GGA-PBEsol predicts that Al$_{3}$As$_{2}$Sb (space group I$\bar{4}$m2) has a C$_{13}$ of 49.10 GPa, a C$_{33}$ of 94.99 GPa, a C$_{44}$ of 44.57 GPa, a polycrystalline Poisson's ratio ν (Hill average) of 0.272, an empirical Vickers hardness estimate of 5.274 GPa and a polycrystalline longitudinal sound velocity of 5.340 km/s.
vdW-DF predicts that ZnSiN$_{2}$ (space group R3m) has a C$_{13}$ of 65.69 GPa, a C$_{33}$ of 316.1 GPa, a C$_{44}$ of 66.77 GPa, a polycrystalline Poisson's ratio ν (Hill average) of 0.263, a polycrystalline longitudinal sound velocity of 7.678 km/s and a v$_{t}$ (polycrystal) of 4.357 km/s.
Experiment gives Ru (P63/mmc) at ambient pressure a C44 of 182.2 GPa (single crystal, 295 K, picosecond acoustics) and a transverse speed of sound of 3.93 km/s (single crystal, 295 K). Experiment gives Ru (hcp, P63/mmc) at ambient pressure a C13 of 168.2 GPa (single crystal, 298 K), a C33 of 624.2 GPa (single crystal, 298 K), a Poisson's ratio of 0.25 (298 K, annealed) and a longitudinal speed of sound of 6534 m/s. GGA-PBEsol predicts that hcp Ru (space group P63/mmc) (at 6 GPa) has a C$_{13}$ of 214.2 GPa, a C$_{33}$ of 753.0 GPa, a C$_{44}$ of 217.2 GPa, a polycrystalline Poisson's ratio ν (Hill average) of 0.251, a polycrystalline longitudinal sound velocity of 7.293 km/s and a v$_{t}$ (polycrystal) of 4.204 km/s.
GGA-PBEsol gives InAl2As2Sb (space group I-4m2) a C$_{13}$ of 45.62 GPa, a C$_{33}$ of 87.25 GPa, a C$_{44}$ of 40.24 GPa, a polycrystalline Poisson's ratio ν (Hill average) of 0.278, an empirical Vickers hardness estimate of 4.701 GPa and a polycrystalline longitudinal sound velocity of 4.708 km/s.
GGA-PBEsol gives SrGa$_{2}$ (space group P6/mmm) a C$_{13}$ of 21.82 GPa, a C$_{33}$ of 66.56 GPa, a C$_{44}$ of 29.29 GPa, a polycrystalline Poisson's ratio ν (Hill average) of 0.206, a polycrystalline longitudinal sound velocity of 4.292 km/s and a v$_{t}$ (polycrystal) of 2.613 km/s.
r2SCAN meta-GGA predicts that NiAs-type ScTe (space group P6$_{3}$/mmc) has a C$_{13}$ of 60.08 GPa, a C$_{33}$ of 112.5 GPa, a C$_{44}$ of 63.07 GPa, a direction-averaged ω$_{p}$ of 3.131 eV, an in-plane Drude plasma frequency of 2.669 eV and an intraband plasma energy for polarisation parallel to the c axis of 3.894 eV.
GGA-PBEsol predicts that Ti$_{2}$RuCu (space group P4/mmm) has a C$_{13}$ of 145.2 GPa, a C$_{33}$ of 218.1 GPa, a C$_{44}$ of 70.30 GPa, a direction-averaged ω$_{p}$ of 4.305 eV, an in-plane Drude plasma frequency of 4.172 eV and an intraband plasma energy for polarisation parallel to the c axis of 4.558 eV.
GGA-PBEsol gives TiNbB (space group P3m1) a C$_{13}$ of 78.48 GPa, a C$_{33}$ of 222.1 GPa, a C$_{44}$ of 45.28 GPa, a direction-averaged ω$_{p}$ of 3.466 eV, an in-plane Drude plasma frequency of 3.893 eV and a directionally averaged resistivity–mean free path product of 12.65 10⁻¹⁶ Ω m².